Simulation summary

Within OFR2, InNa₂I₃ in Immm, #71 is found to have an atomic volume of 35 Å³ per atom. Within HSE06, NiZrHfS₄ in Cm, #8 ((001)-plane biaxial strain: -1%) is found to have an atomic volume of 19 Å³ per atom. Within GFN1-xTB (tight binding), GaIn₄P₄As in I4̄m2, #119 (at 1 GPa) is found to have an atomic volume of 25 Å³ per atom. Within CHGNet 0.3.0 (machine-learned potential), SnPbZnMgS₄ in P2/m, #10 (uniaxially strained by +1.2% along [010]) is found to have an atomic volume of 21 Å³ per atom. Nb5C2N3 in P-6m2 was studied in PET-OMat-S (machine-learned potential), where its atomic volume equals 11 Å³ per atom. GaAgZr₄ in I422, #97 was studied in PBEsol, where its atomic volume equals 20 Å³ per atom. Measurements on unstrained Mg2SiO4 (Fd-3m) find a volume of 9.36 Å³/atom (diffraction). Within LDA, γ-Mg₂SiO₄ (uniaxially strained by -1.5% along [111]) is found to have an atomic volume of 9 Å³ per atom. Within r2SCAN, AgCuZnGeTe4 in I-4 is found to have an atomic volume of 29 Å³ per atom. As measured, unstrained GaN (P63mc) has a volume of 11.52 Å³/atom (diffraction). β-GaN ((001)-plane biaxial strain: -0.8%) was studied in WC, where its atomic volume equals 12 Å³ per atom. CuPt-ordered AlGaAs₂ ((0001)-plane biaxial strain: +1.5%) was studied in SevenNet-0 (machine-learned potential), where its atomic volume equals 24 Å³ per atom. Within WC, IrScLiP in F4̄3m, #216 is found to have an atomic volume of 14 Å³ per atom. Within HISS+SOC, LuNaK₂F₆ in I4/m, #87 is found to have an atomic volume of 16 Å³ per atom. CaBi2HfO6 in R3 was studied in r2SCAN+rVV10, where its atomic volume equals 15 Å³ per atom. ZnMg₃O₄ in Pm3̄m, #221 (uniaxially strained by -4.5% along [111]) was studied in PBEsol, where its atomic volume equals 9 Å³ per atom. Ti2Ru3AgAl2 in P4/mmm was studied in LDA, where its atomic volume equals 14 Å³ per atom. Experiment gives unstrained CdO (Fm-3m) a volume of 12.95 Å³/atom (diffraction). CdO in I4/m (+3.6% uniaxial strain along [100]) was studied in PET-OMAD-S (machine-learned potential), where its atomic volume equals 19 Å³ per atom. When VLaO4 (P21/c) is measured, the volume is 13.90 Å³/atom (293 K, diffraction). tetragonal VLaO₄ in I4₁/amd, #141 was studied in PBEsol+U, where its atomic volume equals 15 Å³ per atom. Cu₅V₃ in Amm2, #38 was studied in PET-OMat-S (machine-learned potential), where its atomic volume equals 13 Å³ per atom. Within LDA, HgNiYGe₂ in I4̄m2, #119 is found to have an atomic volume of 18 Å³ per atom. Experimentally, CaSi2 (P-3m1) has a volume of 22.25 Å³/atom (diffraction). Within PBEsol, EuGe2-type CaSi2 in P-3m1 is found to have an atomic volume of 21 Å³ per atom. Cu2Ga2STe3 in C2 was studied in PET-MAD-S 1.6 (machine-learned potential), where its atomic volume equals 25 Å³ per atom. AgCrHf in P4/nmm, #129 was studied in HSE03, where its atomic volume equals 17 Å³ per atom. Hf3SSe4Te in P3m1 (+1% uniaxial strain along [11-20]) was studied in HSE06+D3(BJ), where its atomic volume equals 24 Å³ per atom. Cs3SO4H in P-43m was studied in SevenNet-0 (machine-learned potential), where its atomic volume equals 25 Å³ per atom.